Calculated properties

Formula & Space group & Case & lab value & Method & Remark & Result \\
\hline
InGaAs2 & P3m1 & (11-20) surface, 6.2 Å film & - & DFT-PBEsol & - & electron affinity (EA) 4.4 eV \\
K$_3$B$_2$Nb$_3$O$_{12}$ & P31m & barium incorporated on the potassium sublattice (BaK), substituted fraction x = 1/6 & - & DFT (LDA) & doubtful: it includes the strain energy of another functional's geometry & substitution energy E$_{sub}$ -2.4 eV \\
SnSiO4 & Cmmm & (010) surface, 9.7 Å film & - & DFT-PBEsol & - & surface formation energy 1.3 J/m2 \\
W$_3$Pd$_3$SiGe$_2$ & P$\bar{6}$ & - & - & DFT (LDA) & - & E$_f$ -0.1 eV atom⁻¹ \\
wurtzite cadmium telluride(10$\bar{1}$0) surface & - & film thickness 4.0 Å & CdTe (F-43m): ionisation energy 5.78 eV & DFT-PBE & - & ionization potential (IP) 5.4 eV \\
M'-yttrium tantalate & - & neutral yttrium vacancy (VY), 24-atom simulation cell, with respect to the elemental phases & - & DFT-PBE & - & ΔE$_f$ 14.2 eV \\
bcc tungsten(110) surface & - & film thickness 4.5 Å & work function 5.25 eV (bcc, (110) face, thermionic emission) & BLYP+SOC & - & E$_{vac}$ − E$_F$ 4.2 eV \\
2H-LaBr2 & P63/mmc & sheet, 2 layers & - & DFT (LDA) & - & N(E) within ~0.2 eV of E$_F$ 1.432 states/eV per atom \\
AlRhCo$_2$ & Pmmm & - & - & DFT (LDA) & - & net spin moment 0.0 Bohr magnetons per atom \\
AgReO4 & I41/a & - & volume 14.18 Å³/atom (297 K, diffraction) & MACE-MPA-0 (machine-learned potential) & doubtful: it relaxed to a cell whose proportions differ from the given one's by over 8% & mean atomic volume 16 Å³/atom \\
MgZnO2 & P-4m2 & neutral Mg-on-Zn antisite, 32-atom cell & - & DFT-PBEsol & - & mean outward NN displacement Δr around the defect -0.011 Å; maximum displacement of a host atom from its unrelaxed position 0.020 Å \\
VWN$_2$ & Pmm2 & - & - & AM05 & - & N(E) within ~0.4 eV of E$_F$ 0.433 states/eV per atom \\